{"formula": "Au6AsPO8", "sg": "#195", "xc": "PBEsol", "density [g/cm³]": 10.50, "mean distance to the nearest neighbour [Å]": 1.904, "lattice constant a [Å]": 6.073, "mean distance from the Au site to its 4 nearest neighbours [Å]": 2.357}
{"formula": "In5S5Cl", "sg": "#11", "case": "+2.25% biaxial strain in the (001) plane", "xc": "PBE", "volume [Å³/atom]": 25.7, "measured": "unstrained In5S5Cl (P21/m): volume 23.65 Å³/atom (diffraction)"}
{"formula": "La2FeAlO6", "sg": "P4/mmm", "case": "at 12 GPa", "xc": "LDA", "remark": "doubtful", "net magnetic moment [μB/atom]": 0.23}
{"formula": "Al2Cu", "sg": "P-3m1", "case": "+2% biaxial strain in the (0001) plane, other dimensions held", "xc": "PBEsol", "mean distance to the nearest neighbour [Å]": 2.562, "shortest distance from Al to its first shell of neighbours [Å]": 2.562, "longest distance from Al to its first shell of neighbours [Å]": 2.889}
{"formula": "InAl3As2N2", "sg": "C2", "xc": "PBEsol", "volume [Å³/atom]": 16.6}
{"formula": "SrMgBr4 (strontium magnesium bromide)", "sg": "#123", "xc": "PBE", "formation energy [eV/atom]": -1.70}
{"formula": "Ag2PdSn", "sg": "Pm", "xc": "PBE+SOC", "remark": "doubtful: it includes the strain energy of another functional's geometry", "formation energy [eV/atom]": -0.16}
{"formula": "MgZn3O4 (magnesium zinc oxide)", "sg": "#115", "case": "+4.5% uniaxial strain along [110], other dimensions held", "xc": "rigid-ion Morse (force field)", "energy relative to the unstrained cell [meV/atom]": 11.65, "uniaxial stress, positive in tension [GPa]": 6.928}
{"formula": "Mo2S3Se", "sg": "#156", "xc": "LDA", "calculated band gap [eV]": 0.61, "measured": "Mo2S3Se (alloy, P63/mmc): optical gap 1.79 eV (1 layer, photoluminescence)"}
{"formula": "C15 NaPt2", "sg": "Fd-3m", "case": "at 2.5 GPa", "xc": "PBEsol", "bulk modulus [GPa]": 152}
{"formula": "zirconium silicate (ZrSiO4)", "sg": "#216", "case": "-1% biaxial strain in the (110) plane", "xc": "B3LYP", "calculated smallest direct gap [eV]": 6.654}
{"formula": "IrCo2Pt", "sg": "C2/m", "case": "+2% biaxial strain in the (001) plane, other dimensions held", "xc": "PBE", "density of states within about 0.2 eV of the Fermi level [states/eV per atom]": 1.152, "mean Fermi velocity [10⁵ m/s]": 3.179, "spin polarisation near the Fermi level [%]": -45.92, "largest spin moment on one atom [μB]": 1.944}
{"formula": "TaSbO5", "sg": "Amm2", "xc": "PBEsol", "volume [Å³/atom]": 13.7}
{"formula": "Mn-Pt compound Mn3Pt", "sg": "#194", "case": "+1.5% uniaxial strain along [1-100]", "xc": "revPBE", "remark": "doubtful: it includes the strain energy of another functional's geometry", "energy relative to the unstrained cell [meV/atom]": -7.227}
{"formula": "Sc2Ti2Se7 (scandium titanium selenide)", "sg": "#12", "xc": "PBEsol", "density [g/cm³]": 4.220, "mean distance to the nearest neighbour [Å]": 2.461, "lattice constant a [Å]": 7.716, "lattice constant b [Å]": 11.50, "lattice constant c [Å]": 6.586, "β of the conventional cell [°]": 95.89}
{"formula": "LaFeTi2O6", "sg": "I-42m", "xc": "PBEsol", "volume [Å³/atom]": 11.0}